C7H8ClNO6 (P-1): theory against experiment

### Volume
| source | value | notes |
|---|---|---|
| measured | 9.93 Å³/atom | 223 K, diffraction |
| r²SCAN+rVV10 | 9.37 Å³/atom | calculated |